{"compound": "SnPbLa2O6", "space_group": "#148", "method": "DFT-PBEsol", "cell volume per atom [Å³/atom]": 15.9}
{"compound": "HfO2", "space_group": "P42/nmc", "system": "at 2 GPa", "method": "DFT-PBE", "remark": "doubtful", "low-frequency dielectric constant": 113.8, "experimental value": "HfO2 (phase not stated) at ambient pressure: static permittivity = 25 (bulk value)"}
{"compound": "zinc blende InP", "system": "+2% biaxial strain in the (001) plane", "method": "GFN1-xTB (tight binding)", "remark": "without LO-TO splitting", "highest phonon wavenumber at q = 0 (without LO–TO splitting) [1/cm]": 325, "experimental value": "InP (F-43m): highest zone-centre phonon = 304 cm⁻¹ (at room temperature, by Raman scattering, on a single crystal)"}
{"compound": "GaSc3Cu2O8", "space_group": "#166", "system": "-1.5% biaxial strain in the (11-20) plane", "method": "DFT-r2SCAN", "largest local spin magnetic moment μ_spin [Bohr magnetons]": 0.680, "strain energy per atom [meV per atom]": 4.461, "mean biaxial stress (tension positive) [GPa]": -4.103}
{"compound": "Mo4Se7S", "space_group": "Cm", "method": "PBE+D3(BJ)", "remark": "doubtful", "electron effective mass [mₑ]": 0.54}
{"compound": "NbTaLi2O6", "space_group": "#83", "method": "DFT-HSE06", "computed minimum vertical band gap [eV]": 3.658}
{"compound": "H2SeO4", "space_group": "P212121", "system": "+1% uniaxial strain along [010]", "method": "rev-vdW-DF2", "strain energy per atom [meV per atom]": -0.002, "uniaxial stress (tension positive) [GPa]": 0.361}
{"compound": "Cu2AlCo", "space_group": "#99", "system": "on the lattice of CoNiCu2", "method": "vdW-DF-C09", "density of electronic states g(E) within roughly 0.2 eV on either side of the Fermi level [states/eV per atom]": 0.739, "spin polarization around the Fermi energy [%]": -41.02, "largest local spin magnetic moment μ_spin [Bohr magnetons]": 0.469}
{"compound": "InTe", "space_group": "#160", "method": "PBE+D3(BJ)", "cell volume per atom [Å³/atom]": 35.2, "experimental value": "InTe (Fm-3m): volume = 29.22 Å³/atom (diffraction)"}
{"compound": "Pd", "space_group": "#225", "method": "GFN1-xTB (tight binding)", "VRH shear modulus G [GPa]": 8.46, "Young's modulus (Voigt–Reuss–Hill average) [GPa]": 24.90, "elastic stiffness constant C11 [GPa]": 151.0, "elastic stiffness constant C12 [GPa]": 148.5, "elastic stiffness constant C44 [GPa]": 22.55, "Poisson's ratio from the Hill-averaged bulk and shear moduli": 0.472, "experimental value": "shear modulus = 48.1 GPa (293 K), Young's modulus = 117 GPa (cold worked), C11 = 227.1 GPa (cubic, single crystal), C12 = 176 GPa (cubic, single crystal, 298 K, adiabatic), C44 = 71.37 GPa (single crystal, 293 K, ultrasonic), Poisson's ratio = 0.39 (fcc, 298 K, annealed)"}
{"compound": "InGe2SbS5", "system": "sheet", "method": "DFT-r2SCAN", "remark": "doubtful", "electron affinity (EA) [eV]": 4.48}
{"compound": "InAl3N4", "space_group": "#8", "system": "-0.75% uniaxial strain along [010]", "method": "DFT-PBEsol", "strain energy per atom [meV per atom]": 0.567, "uniaxial stress (tension positive) [GPa]": -1.993}
{"compound": "Pb2Li7", "space_group": "#65", "system": "+0.75% uniaxial strain along [100]", "method": "DFT-r2SCAN", "cell volume per atom [Å³/atom]": 18.5, "experimental value": "unstrained Pb2Li7 (P-3m1): volume = 18.66 Å³/atom (diffraction)"}
{"compound": "YHF2", "space_group": "#123", "method": "PBE0", "computed minimum vertical band gap [eV]": 6.417}
{"compound": "AlGa3B2N6", "space_group": "#156", "method": "DFT (LDA)", "density of electronic states g(E) within roughly 0.4 eV on either side of the Fermi level [states/eV per atom]": 0.062}
{"compound": "FeIrLi2O4", "space_group": "#166", "system": "at 3 GPa", "method": "DFT-PBEsol", "computed bandgap [eV]": 0.00}
{"compound": "bct Si", "space_group": "#139", "method": "DFT (LDA)", "compression modulus [GPa]": 88, "experimental value": "Si (Fd-3m): bulk modulus = 98.8 GPa (isothermal)"}
{"compound": "AlGa3InP5", "space_group": "#160", "system": "+2.25% biaxial strain in the (0001) plane, other dimensions held", "method": "DFT-PBEsol", "remark": "without LO-TO splitting", "highest phonon wavenumber at q = 0 (without LO–TO splitting) [1/cm]": 434}
{"compound": "Al3GaSb2As2", "space_group": "#6", "system": "-1% uniaxial strain along [010]", "method": "DFT-r2SCAN", "lattice parameter along the a axis [Å]": 6.887, "lattice constant b [Å]": 4.138, "unit-cell parameter c [Å]": 7.252, "density ρ [g/cm^3]": 4.371, "mean nearest-neighbour distance [Å]": 2.512, "minimum first-shell distance around As [Å]": 2.463}
{"compound": "GaInP2", "space_group": "#156", "method": "DFT-PBE", "electron effective mass [mₑ]": 0.07, "experimental value": "GaInP2 (alloy, F-43m): electron mass = 0.092 m_e (film, optically detected cyclotron resonance)"}
{"compound": "SnSi7", "space_group": "#6", "system": "+0.75% biaxial strain in the (100) plane", "method": "GFN1-xTB (tight binding)", "lowest zone-centre optic mode frequency (negative when imaginary) [1/cm]": 45.47}
{"compound": "GaScBa2O4F2", "space_group": "#139", "system": "+1% biaxial strain in the (110) plane", "method": "WC", "strain energy per atom [meV per atom]": 1.857, "mean biaxial stress (tension positive) [GPa]": 2.141}
{"compound": "calcite-type NiCO3", "system": "spins ferromagnetic", "method": "WC", "net magnetic moment μ [Bohr magnetons per atom]": 0.40}
{"compound": "CdZrCSe", "space_group": "P3m1", "system": "+2% uniaxial strain along [0001]", "method": "PBE+D2", "strain energy per atom [meV per atom]": 1.623, "uniaxial stress (tension positive) [GPa]": 1.141}
{"compound": "D019 SnTi3", "system": "at 3 GPa", "method": "DFT-PBEsol", "relative volume variation [%]": -2.236}
{"compound": "NbTaAs2", "space_group": "#166", "method": "PET-OMAD-S (machine-learned potential)", "elastic stiffness constant C44 [GPa]": 84.82, "Poisson's ratio from the Hill-averaged bulk and shear moduli": 0.392, "longitudinal wave velocity of the polycrystalline aggregate [km/s]": 4.606, "polycrystalline shear wave velocity [km/s]": 1.945, "Debye temperature (elastic) [K]": 250.7}
{"compound": "Ti2Cl3Br3", "system": "nanosheet, +1% biaxial strain in its plane", "method": "PBE+rVV10L", "largest local spin magnetic moment μ_spin [Bohr magnetons]": 0.831}
{"compound": "Cd2SeSO8", "space_group": "#6", "method": "SevenNet-0 (machine-learned potential)", "compression modulus [GPa]": 53}
{"compound": "AlSc2N3", "space_group": "#164", "method": "LAK", "remark": "doubtful: it includes the strain energy of another functional's geometry", "formation energy [eV atom⁻¹]": -1.76}
{"compound": "AlY2Sc3N6", "space_group": "#12", "method": "DFT-PBEsol", "cell volume per atom [Å³/atom]": 11.8}
{"compound": "FeCo4Ni", "space_group": "P3m1", "system": "-0.5% biaxial strain in the (0001) plane", "method": "DFT-PBEsol", "lattice parameter along the a axis [Å]": 2.453, "unit-cell parameter c [Å]": 12.10, "density ρ [g/cm^3]": 9.229, "mean nearest-neighbour distance [Å]": 2.439, "minimum first-shell distance around Co [Å]": 2.429, "longest Co bond length in the first coordination shell [Å]": 2.513}
{"compound": "Ti3NbSi8", "space_group": "C222", "method": "SevenNet-l3i5 (machine-learned potential)", "VRH shear modulus G [GPa]": 65.23, "Young's modulus (Voigt–Reuss–Hill average) [GPa]": 172.6}